DFT results

Formula, Space group, Case, measured, Method, Remark, Result
SiGe7, Amm2, -, -, PBE, -, density 4.742 g/cm³; average nearest-neighbor distance 2.464 angstrom; a-axis length 4.055 angstrom; length of lattice vector b 8.105 angstrom; c 11.43 angstrom; average distance from the Si site to its 4 nearest neighbors 2.453 angstrom
CoRu2Ni, P3m1, -, -, PBEsol, -, density 11.00 g/cm³; average nearest-neighbor distance 2.489 angstrom; a-axis length 2.628 angstrom; c 8.075 angstrom; average distance from the Ru site to its 12 nearest neighbors 2.595 angstrom
ThCr2Si2-type BaPd2As2, I4/mmm, -, "a = 4.489, c = 10.322 Å (ThCr2Si2-type tetragonal, single crystal, 300 K, powder X-ray diffraction)", PBE, -, density 7.575 g/cm³; average nearest-neighbor distance 2.771 angstrom; a-axis length 4.524 angstrom; c 10.71 angstrom; average distance from the Ba site to its 16 nearest neighbors 3.503 angstrom
rock-salt ZnO, Fm-3m, +4.5% biaxial strain in the (001) plane, "unstrained ZnO (rock salt, Fm-3m): density 6.91 g/cm³", PBE, -, density 6.369 g/cm³; average nearest-neighbor distance 2.065 angstrom; shortest center-to-vertex distance in the O coordination polyhedron 2.065 angstrom; maximum distance from O to its first-shell neighbors 2.267 angstrom; strain along the (001) plane normal -4.815 %
β-Sn3N4, P63/m, -, "Sn3N4 (γ, spinel, Fd-3m): density 7.42 g/cm³", PBEsol, -, density 5.898 g/cm³; average nearest-neighbor distance 2.030 angstrom; a-axis length 8.832 angstrom; c 3.435 angstrom; average distance from the Sn site to its 4 nearest neighbors 2.040 angstrom
GaAlP2, F-43m, -, -, PBEsol, -, density 3.244 g/cm³; average nearest-neighbor distance 2.361 angstrom; a-axis length 10.91 angstrom
GaCu2InO4, P-3m1, -, -, PBE, -, density 6.091 g/cm³; average nearest-neighbor distance 1.922 angstrom; a-axis length 3.186 angstrom; c 11.64 angstrom; average distance from the Ga site to its 6 nearest neighbors 2.075 angstrom
Mg7CuO8, P2/m, -, -, PBE, -, density 3.901 g/cm³; average nearest-neighbor distance 2.082 angstrom; a-axis length 5.178 angstrom; length of lattice vector b 3.026 angstrom; c 10.02 angstrom; angle β between the conventional lattice vectors a and c 101.1 °
RbInS2, I4/mcm, -, -, r2SCAN, -, density 3.966 g/cm³; average nearest-neighbor distance 2.726 angstrom; a-axis length 8.075 angstrom; c 6.792 angstrom; average distance from the Rb site to its 10 nearest neighbors 3.458 angstrom
Zr3SSe4Te, P3m1, -, -, PBE+D3(BJ), -, density 5.633 g/cm³; average nearest-neighbor distance 2.676 angstrom; a-axis length 3.731 angstrom; c 18.32 angstrom; average distance from the Zr site to its 6 nearest neighbors 2.698 angstrom
Zr2CSi, R-3m, -, -, PBEsol, -, density 5.860 g/cm³; average nearest-neighbor distance 2.424 angstrom; a-axis length 3.306 angstrom; c 19.99 angstrom; average distance from the Zr site to its 3 nearest neighbors 2.298 angstrom
B4N3As, P-6m2, -, -, PBE+D3(BJ), -, density 2.912 g/cm³; average nearest-neighbor distance 1.621 angstrom; a-axis length 2.807 angstrom; c 13.38 angstrom; average distance from the As site to its 3 nearest neighbors 1.621 angstrom
Nb2S3Se, P3m1, -, -, PBE+D3(BJ), -, density 5.164 g/cm³; average nearest-neighbor distance 2.485 angstrom
SiGe, C2/c, -, -, PBEsol, -, density 3.927 g/cm³; average nearest-neighbor distance 2.376 angstrom; a-axis length 7.840 angstrom; length of lattice vector b 7.840 angstrom; c 6.786 angstrom; angle β between the conventional lattice vectors a and c 125.2 °
Sr2PtTeO6, I4/m, -, -, PBEsol, -, density 7.386 g/cm³; average nearest-neighbor distance 2.154 angstrom; a-axis length 5.683 angstrom; c 8.268 angstrom; average distance from the Pt site to its 6 nearest neighbors 2.042 angstrom
VWO5, I4mm, -, -, PBE, -, density 4.418 g/cm³; average nearest-neighbor distance 1.830 angstrom; a-axis length 5.130 angstrom; c 8.993 angstrom; average distance from the V site to its 5 nearest neighbors 1.836 angstrom
colquiriite-type LiCaVF6, -, -, "a = 5.131, c = 9.78 Å (LiCaAlF6 type)", PBE, -, density 3.031 g/cm³; average nearest-neighbor distance 2.006 angstrom; a-axis length 5.197 angstrom; c 9.930 angstrom; average distance from the V site to its 6 nearest neighbors 1.956 angstrom
Li2TaNbSe6, R3, -, -, PBE, -, density 5.662 g/cm³; average nearest-neighbor distance 2.515 angstrom; a-axis length 6.635 angstrom; c 17.58 angstrom; average distance from the Se site to its 4 nearest neighbors 2.649 angstrom
MnRu3, Cmmm, -, -, PBE, -, density 10.69 g/cm³; average nearest-neighbor distance 2.573 angstrom; a-axis length 2.775 angstrom; length of lattice vector b 4.529 angstrom; c 8.856 angstrom; average distance from the Ru site to its 8 nearest neighbors 2.646 angstrom
ZrNbTi2Si4, Cmmm, -, -, PBEsol, -, density 5.288 g/cm³; average nearest-neighbor distance 2.619 angstrom; a-axis length 7.348 angstrom; length of lattice vector b 8.917 angstrom; c 3.760 angstrom; average distance from the Nb site to its 12 nearest neighbors 2.767 angstrom
zinc-blende MgTe, -, -, "a = 6.42 Å (zincblende); MgTe (hexagonal, P63mc): density 3.86 g/cm³", PBEsol, -, density 3.782 g/cm³; average nearest-neighbor distance 2.788 angstrom; a-axis length 6.438 angstrom; average distance from the Mg site to its 4 nearest neighbors 2.788 angstrom
rock-salt AgF, Fm-3m, -, "density 7.076 g/cm³ (rock salt (B1)), a = 4.93 Å (NaCl type)", PBEsol, -, density 7.216 g/cm³; average nearest-neighbor distance 2.444 angstrom; a-axis length 4.888 angstrom; average distance from the Ag site to its 6 nearest neighbors 2.444 angstrom
Mn2PtNi, P4/mmm, -, -, PBEsol, not the ground state, density 11.55 g/cm³; average nearest-neighbor distance 2.601 angstrom; a-axis length 3.893 angstrom; c 3.448 angstrom; average distance from the Mn site to its 12 nearest neighbors 2.651 angstrom
RuCoPtSi6, Cmcm, -, -, PBE, -, density 6.562 g/cm³; average nearest-neighbor distance 2.394 angstrom; a-axis length 5.501 angstrom; length of lattice vector b 17.65 angstrom; c 5.459 angstrom